Computed values

According to PBEsol, Cu2AuIn (P4/mmm) has a ρ of 12.12 g cm⁻³, a mean nearest-neighbour (NN) spacing of 2.721 Å, a lattice constant a of 4.099 Å, a unit-cell edge length c of 3.581 Å and a ⟨d⟩ from the Cu site to its 12 NNs of 2.780 Å.
At the r2SCAN level, HfZr2C3 (P3m1, trigonal) (under biaxial strain of +0.8% in the (0001) plane) shows a lowest zone-center optical phonon frequency (negative if imaginary) of 80.97 cm⁻¹.
According to PBEsol, MgBeGeSiAs4 (I-4) (remark: without LO-TO splitting) has a highest optical phonon frequency at Γ of 477 cm⁻¹.
At the PET-OMat-S (machine-learned potential) level, Sn4PbS2Se3 (Imm2, orthorhombic) (at a pressure of 1 GPa) (remark: without LO-TO splitting) shows a highest optical phonon frequency at Γ of 188 cm⁻¹.
According to DD-r2SCANH, wurtzite-stannite Cu2CdGeS4 has a calculated bandgap energy of 1.77 eV. In the lab, it shows a band gap of 2.05 eV (orthorhombic wurtzite-like, quoted from earlier experiment).
According to HISS, Sc2AgIn (Fm-3m, cubic) (remark: without LO-TO splitting) has a highest optical phonon frequency at Γ of 205 cm⁻¹.
At the PBEsol level, ScZrCu4Ga2 (P-6m2, hexagonal) (remark: without LO-TO splitting) shows a highest optical phonon frequency at Γ of 251 cm⁻¹.
According to G0W0+BSE, InGaAl2N4 (C2/m) (at 2.5 GPa) has a RI at 589 nm (incl. excitons) of 2.496.
According to HSE06, V2O (P-3m1, trigonal) has a near-Fermi-level density of states (DOS, window half-width ≈ 0.2 eV) of 0.441 states/eV per atom and a mean Fermi speed of 3.468 10⁵ m/s.
According to PET-OMAD-S (machine-learned potential), CaRhSn3 (I4mm, tetragonal) has a bulk modulus B of 69 GPa.
According to PBEsol, CoCuTi2 (Imm2, orthorhombic) has a ρ of 6.806 g cm⁻³, a mean nearest-neighbour (NN) spacing of 2.500 Å, a lattice constant a of 3.026 Å, a b lattice parameter of 4.094 Å, a unit-cell edge length c of 8.594 Å and a ⟨d⟩ from the Ti site to its 12 NNs of 2.712 Å.
According to r2SCAN, V6IrAl (Pm-3) has a λ of 0.648 and an electronic mean free path ℓ at 300 K of 2.477 nm.
According to CHGNet 0.3.0+D3(BJ) (machine-learned potential), CuGaI4 (I-4, tetragonal) (at a pressure of 1.5 GPa) (remark: without LO-TO splitting) has a highest optical phonon frequency at Γ of 176 cm⁻¹.
At the r2SCAN level, Ba6Bi2SbBr3 (C2/m, monoclinic) (remark: doubtful) shows a low-frequency dielectric constant of 14.4.
According to PET-OMat-S (machine-learned potential), Ta6NiPt3 (Amm2, orthorhombic) ((100) biaxial strain, ε∥ = +1.5%, ε⊥ = 0) (remark: without LO-TO splitting) has a highest optical phonon frequency at Γ of 169 cm⁻¹.
At the HISS+SOC level, MgAu2Zn (P4/mmm) shows a calculated bandgap energy of 0.00 eV.